formula & symmetry & system & functional & average volume per atom [Å^3/atom] & experiment \\
\hline
BaSrPb2O6 & I-42m & - & hybrid DFT (HSE06) & 15.0 & - \\
YHBr$_2$ & P6$_3$/mmc & - & rVV10 & 22.4 & - \\
ordered Ge$_{0.25}$Si$_{0.75}$ & I-42d & -1.5% [100] uniaxial strain & MACE-MPA-0 (machine-learned potential) & 21.0 & - \\
α-WO$_3$ & P4/nmm & - & r2SCAN+rVV10 & 13.8 & volume = 13.83 Å³/atom (diffraction) \\
TaVMoIr & F-43m & - & SCAN & 14.9 & - \\
Y$_2$LaInO & P4/mmm & - & DFT (LDA) & 21.9 & - \\
Rb$_2$HgO$_2$ & I4/mmm & - & DFT (PBEsol) & 24.1 & volume = 24.20 Å³/atom (diffraction) \\
Sn3S2Se4 & P3m1 & +0.5% uniaxial strain along [0001] & rVV10 & 26.0 & - \\
Ca$_2$Rh$_3$Cu$_2$B$_4$ & Fmmm & - & DFT (PBEsol) & 13.0 & - \\
CuAg$_2$Sn & C2/m & - & PET-OMAD-S (machine-learned potential) & 16.8 & - \\
MgHgZn2Te4 & P-4m2 & - & DFT (r2SCAN) & 31.5 & - \\
Pb$_2$CGe & P6$_3$mc & - & LAK & 27.0 & - \\
BaSr5SSe3Te2 & Cm & -1.6% uniaxial strain along [100] & SevenNet-0 (machine-learned potential) & 33.6 & - \\
In4AlSb5 & R3m & - & HISS & 33.2 & - \\
AcScSO$_6$ & P312 & - & DFT (PBEsol) & 12.8 & - \\
ordered Sr$_{0.5}$Ca$_{0.5}$Al$_2$O$_4$ & Pm & - & MS1 & 10.9 & - \\
ordered In$_{0.25}$Ga$_{0.75}$P$_{0.5}$Sb$_{0.5}$ & R3m & - & DFT (r2SCAN) & 25.8 & - \\
Ni2B & I4/mcm & at 4.5 GPa & DFT (r2SCAN) & 8.4 & Ni2B (I4/mcm) at ambient pressure: volume = 8.82 Å³/atom (diffraction) \\
ordered Mg$_{0.5}$Cd$_{0.25}$Zn$_{0.25}$O & R-3m & at p = 10 GPa & DFT (LDA) & 9.5 & - \\
YHI$_2$ & P6$_3$/mmc & - & rVV10 & 26.9 & - \\
LaHgPO & P4/nmm & - & DFT (PBEsol) & 19.1 & - \\
LaSr$_4$ & R-3m & - & DFT (LDA) & 43.8 & - \\
Ru$_3$Pt$_2$Ni & P4/mmm & ε$_{biax}$ = -0.75% in the (100) plane & hybrid DFT (HSE06) & 13.3 & - \\
Li2Mg2SbBi & P4mm & - & DFT (PBEsol) & 24.2 & - \\
MgTe & Cm & - & PET-OMat-S (machine-learned potential) & 34.5 & MgTe (P63mc): volume = 33.00 Å³/atom (diffraction) \\
Mg$_3$PBr$_3$ & Pm-3m & - & DFT (PBEsol) & 22.4 & - \\
IrRhIn$_2$ & P4/mmm & - & DFT (r2SCAN) & 16.6 & - \\
WTeO$_6$ & R-3 & - & PET-MAD-S 1.6 (machine-learned potential) & 12.1 & - \\
AlGa2B6 & R-3m & - & r2SCAN-L & 9.1 & - \\
rock-salt SnSe & Fm-3m & - & DFT (LDA) & 25.6 & volume = 27.27 Å³/atom (diffraction) \\
argutite (GeO$_2$) & - & - & DFT (PBEsol) & 9.4 & volume = 9.26 Å³/atom (diffraction) \\
Rb$_2$TeO$_2$F$_4$ & I4/m & - & MS-PBEl & 21.5 & - \\